formula	symmetry	theory	result	observed
Yb3Si5	P-62m	r2SCAN	energy of formation -0.59 eV per atom	formation enthalpy -330 kJ/mol, or -0.428 eV/atom (298 K, Knudsen effusion mass spectrometry and weight loss)
tetragonal perovskite CoBiO3	-	r2SCAN+rVV10	energy of formation -1.31 eV per atom	-
ZrYN2Cl	P3m1	PBE	density 4.54 g/cm³; energy above competing phases 10 meV/atom; cohesive energy 6.28 eV/atom	-
In3Au7Pd2	P4/mmm	r2SCAN	energy of formation -0.26 eV per atom	-